Calculated properties

Au [Fm-3m] / PET-OMat-S (machine-learned potential) / longitudinal speed of sound in a polycrystal 2.722 km/s / transverse speed of sound in a polycrystal 0.389 km/s / elastic Debye temperature 50.63 K [measured: longitudinal speed of sound = 3240 m/s (293 K, hard-drawn), transverse speed of sound = 1.2 km/s (polycrystal, 295 K), Debye temperature = 165 K (fcc)]
Cd4S2TeSe [I-42m] / GGA-PBEsol / longitudinal speed of sound in a polycrystal 3.708 km/s / transverse speed of sound in a polycrystal 1.698 km/s / elastic Debye temperature 188.0 K
In2Ga4As3N3 [Cm] / PET-OMat-S (machine-learned potential) / longitudinal speed of sound in a polycrystal 4.882 km/s / transverse speed of sound in a polycrystal 2.675 km/s / elastic Debye temperature 335.3 K
cubic perovskite strontium hafnate / GGA-PBE / longitudinal speed of sound in a polycrystal 6.356 km/s / transverse speed of sound in a polycrystal 3.679 km/s / elastic Debye temperature 500.1 K [measured: SrHfO3 (orthorhombic perovskite, Pnma): longitudinal speed of sound = 6118 m/s (ceramic, 298 K, 91% dense, ultrasonic pulse-echo), transverse speed of sound = 3531 m/s (ceramic, 298 K, 91% dense, ultrasonic pulse-echo), Debye temperature = 490 K (ceramic, from elastic constants, 91% dense, ultrasonic pulse-echo)]
Al2InGa3N6 [C2/m] / r2SCAN+D3(BJ) / longitudinal speed of sound in a polycrystal 8.143 km/s / transverse speed of sound in a polycrystal 4.742 km/s / elastic Debye temperature 739.5 K
Hf2SnGeO8 [Immm] / LDA / longitudinal speed of sound in a polycrystal 6.709 km/s / transverse speed of sound in a polycrystal 3.565 km/s / elastic Debye temperature 527.8 K
bromargyrite (silver bromide) / GFN1-xTB (tight binding) / longitudinal speed of sound in a polycrystal 3.341 km/s / transverse speed of sound in a polycrystal 1.322 km/s / elastic Debye temperature 152.2 K [measured: longitudinal speed of sound = 3.06 km/s (low temperature, LA phonon velocity near zone centre), Debye temperature = 144 K (298 K, calorimetric, room temperature fit)]
diamond-cubic germanium / GGA-PBE (remark: doubtful: the k-mesh, or the interpolation on it, may be too coarse) / longitudinal speed of sound in a polycrystal 4.762 km/s / transverse speed of sound in a polycrystal 2.796 km/s / elastic Debye temperature 320.0 K [measured: longitudinal speed of sound = 5400 m/s, transverse speed of sound = 3.207 km/s (cubic, 0 K), Debye temperature = 378 K (diamond cubic, calorimetric, from low-temperature heat capacity)]
In6As3Sb2P [P31m] / PET-OMAD-S+D3(BJ) (machine-learned potential) / longitudinal speed of sound in a polycrystal 3.837 km/s / transverse speed of sound in a polycrystal 1.962 km/s / elastic Debye temperature 213.7 K
zinc-blende boron phosphide / revPBE+D3 / longitudinal speed of sound in a polycrystal 11.36 km/s / transverse speed of sound in a polycrystal 7.444 km/s / elastic Debye temperature 1071 K [measured: Debye temperature = 985 K]
TiSi3C4 [P-43m] / GGA-PBEsol / longitudinal speed of sound in a polycrystal 10.13 km/s / transverse speed of sound in a polycrystal 5.660 km/s / elastic Debye temperature 843.9 K
indium antimonide-I / LDA (remark: doubtful) / longitudinal speed of sound in a polycrystal 3.337 km/s / transverse speed of sound in a polycrystal 1.540 km/s / elastic Debye temperature 159.8 K [measured: longitudinal speed of sound = 3.66 km/s (298 K), transverse speed of sound = 1.91 km/s (293 K), Debye temperature = 203 K (referred to 0 K)]
B6AsP2Sb3 [P31m] / SevenNet-l3i5 (machine-learned potential) / longitudinal speed of sound in a polycrystal 6.754 km/s / transverse speed of sound in a polycrystal 3.779 km/s / elastic Debye temperature 508.7 K
Al6P2NAs3 [P31m] / MACE-MPA-0 (machine-learned potential) / longitudinal speed of sound in a polycrystal 6.352 km/s / transverse speed of sound in a polycrystal 3.216 km/s / elastic Debye temperature 397.6 K
Ba2ZrSnO6 [Fm-3m] / LDA / longitudinal speed of sound in a polycrystal 6.696 km/s / transverse speed of sound in a polycrystal 3.847 km/s / elastic Debye temperature 527.0 K
Al5InSbAs4P [Cm] / SevenNet-0 (machine-learned potential) / longitudinal speed of sound in a polycrystal 5.006 km/s / transverse speed of sound in a polycrystal 2.604 km/s / elastic Debye temperature 297.4 K